PBE0@PBE run on zinc-blende beryllium selenide (space group F4̄3m) finished: theoretical band gap = 4.11 eV [observed: band gap = 4.2 eV]
HSE06@PBE run on zircon-type hafnium silicate, at 12 GPa finished: theoretical band gap = 7.67 eV [observed: HfSiO4 (amorphous) at ambient pressure: band gap = 6.0 eV]
WC run on hexagonal Ru₂PtNi (space group P6̄m2) finished: theoretical band gap = 0.00 eV
GGA-PBE run on tetragonal yttrium nickel borocarbide (space group I4/mmm), (001) plane strained biaxially by -1% finished: theoretical band gap = 0.00 eV [observed: unstrained YNi2B2C (I4/mmm): band gap = 0 eV (a metal, no gap)]
PBE+D3 run on rhombohedral CaCdC₂O₆ (space group R3̄) finished: theoretical band gap = 3.53 eV
RPBE run on CsCl-type MgPd (space group Pm3̄m), (001) plane strained biaxially by +1% finished: theoretical band gap = 0.00 eV
PBEsol0 run on tetragonal RbLiSe (space group P4/nmm), at the lattice parameters of RbLiS finished: theoretical band gap = 4.52 eV
GGA-PBEsol run on B1 strontium selenide finished: theoretical band gap = 2.03 eV [observed: band gap = 3.81 eV (NaCl structure, 2 K, indirect, X-Gamma)]
LDA run on inverse perovskite Sr₃NSb, at the lattice parameters of Sr₃NBi finished: theoretical band gap = 0.19 eV [observed: unstrained Sr3NSb (Pm-3m): band gap = 1.15 eV (powder, diffuse reflectance)]
LDA run on thallium indium disulfide-II finished: theoretical band gap = 0.16 eV [observed: TlInS2 (layered, C2/c): band gap = 2.28 eV (fundamental absorption edge)]
GW (G0W0@PBE) run on zinc-blende boron nitride, at 6 GPa finished: theoretical band gap = 6.08 eV [observed: BN (zincblende, F-43m) at ambient pressure: band gap = 6.4 eV (300 K, indirect)]
LDA (VWN) run on θ-TaN (space group P-6m2), +2.25% uniaxial strain along [1-100] finished: theoretical band gap = 0.00 eV [observed: unstrained TaN (ε, hexagonal B35): band gap = 0 eV (a metal, no gap)]
revPBE run on tetragonal LaRhSi₃ (space group I4mm) finished: theoretical band gap = 0.00 eV [observed: band gap = 0 eV (tI10 (BaNiSn3 type), a metal, no gap)]
r²SCAN+SOC run on zinc-blende GaSb (space group F-43m), at 2 GPa finished: theoretical band gap = 0.43 eV [observed: GaSb (cubic, F-43m) at ambient pressure: band gap = 0.7 eV (300 K)]
HSE run on tetragonal lead titanate, at 5 GPa finished: theoretical band gap = 2.75 eV
LDA run on AlB2-type scandium diboride, +1.5% [112̄0]/[11̄00] shear strain finished: theoretical band gap = 0.00 eV [observed: unstrained ScB2 (P6/mmm): band gap = 0 eV (a metal, no gap)]